| Crystal | Space group | Case | Theory | Remark | Result | experimental value |
|---|---|---|---|---|---|---|
| PdSn2 | Fm-3m | +1.5% uniaxial strain along [001] | DFT (r2SCAN) | - | volume 23 Å³ per atom | unstrained PdSn2 (I41/acd): volume 21.37 Å³/atom (diffraction) |
| Sr4Te3 | R-3m | at 1 GPa | DFT (PBEsol) | - | volume 38 Å³ per atom | - |
| BaSrAg4 | Immm | - | DFT (PBEsol) | - | bulk modulus 41 GPa | - |
| SrMgPdGe2 | I-4m2 | - | HSE03 | without LO-TO splitting | top optical phonon 278 cm⁻¹ | - |
| TaOs2In | Fm-3m | - | DFT-LDA | - | density of states within about 0.2 eV of the Fermi level 0.067 states/eV per atom | - |
| K2BiRuO6 | Fm-3m | - | SevenNet-0 (machine-learned potential) | - | shear modulus (Hill average) 50.08 GPa; Young's modulus (Hill average) 127.7 GPa; elastic constant C11 196.8 GPa; elastic constant C12 43.57 GPa; elastic constant C44 37.44 GPa; Poisson's ratio (Hill average) 0.275 | - |
| Mg2Y6Ga3Si | I4mm | -0.8% biaxial strain in the (001) plane | rev-vdW-DF2 | - | theoretical band gap 0.0 eV | - |
| ZrAuIn | F-43m | - | evGW@r²SCAN | - | theoretical smallest direct gap 1.018 eV | - |
| ScKTe2 | R3m | - | DFT (r2SCAN) | - | theoretical smallest direct gap 1.577 eV | - |
| Mg3BN3 (magnesium boron nitride) | P4/mmm | started as Pmmm | DFT (r2SCAN) | - | volume 11 Å³ per atom | Mg3BN3 (P63/mmc): volume 12.46 Å³/atom (diffraction) |
| Au5Al | P-62m | - | r²SCAN+SOC | - | volume 17 Å³ per atom | - |
| Ti2Ni | I4/mmm | on the lattice of Ti2Au | DFT (r2SCAN) | - | mean distance to the nearest neighbour 2.756 Å; mean distance from the Ni site to its 12 nearest neighbours 2.842 Å | - |
| CsZn4BiAs2 | P4/mmm | - | PET-OMAD-S (machine-learned potential) | - | volume 24 Å³ per atom | - |
| Pt6AuBi | Fm-3m | - | DFT (r2SCAN) | - | volume 17 Å³ per atom | - |
| InGa3SbAs3 | Amm2 | at 0.5 GPa | SevenNet-l3i5 (machine-learned potential) | - | lowest optical phonon at the zone centre (negative if imaginary) 51.48 cm⁻¹ | - |
| Ga4As2PSb | I-4 | - | MS1 | - | volume 24 Å³ per atom | - |
| V3Ag | Cmmm | - | DFT (PBEsol) | - | energy of formation 0.1 eV per atom | - |
| VNi | Cmmm | - | SevenNet-l3i5 (machine-learned potential) | - | energy of formation -0.1 eV per atom | - |
| LiNaNb2O6 | Pmm2 | - | TPSSh | - | theoretical band gap 2.8 eV | - |
| L10 NiFe | - | +1.5% biaxial strain in the (110) plane, other dimensions held | vdW-DF2 | - | density of states within about 0.2 eV of the Fermi level 0.721 states/eV per atom; mean Fermi velocity 4.138 10⁵ m/s; spin polarisation near the Fermi level -53.04 %; largest spin moment on one atom 2.680 μB; energy relative to the unstrained cell 5.296 meV/atom; mean in-plane stress, positive in tension 4.627 GPa | unstrained NiFe (alloy, Fm-3m): ordered moment 2.6 μB (for Fe, neutron diffuse scattering) |
| RbKCaSnO4 | P2/m | +1.5% biaxial strain in the (001) plane | DFT (PBEsol) | - | volume 16 Å³ per atom | - |
| La2AsTe | P4/mmm | - | DFT-LDA | - | lowest optical phonon at the zone centre (negative if imaginary) 64.14 cm⁻¹ | - |
| TiPtAu2 | P4/mmm | - | hybrid DFT (HSE06) | - | energy of formation -0.4 eV per atom | - |
| YPd3Al2 | P6/mmm | - | hybrid DFT (HSE06) | - | bulk modulus 126 GPa | - |